Zr2BC (R-3m), Ta substituting for Zr, 1 in 14 by PW91 → density of states within about 0.4 eV of the Fermi energy 0.369 states/eV per atom
4H-CdI2, S dopant on an I site (site 1 of 2), 1 in 16 by HSE06 hybrid DFT → computed max. energy gap near E_F 2.233 eV, computed gap between the highest occupied and lowest unoccupied levels 0.630 eV, largest local magnetic moment (spin contribution) 0.435 μ_B [observed: CdI2 (P63mc): band gap = 3.2 eV (an indirect gap, at an unstated temperature, by optical absorption, on a single crystal)]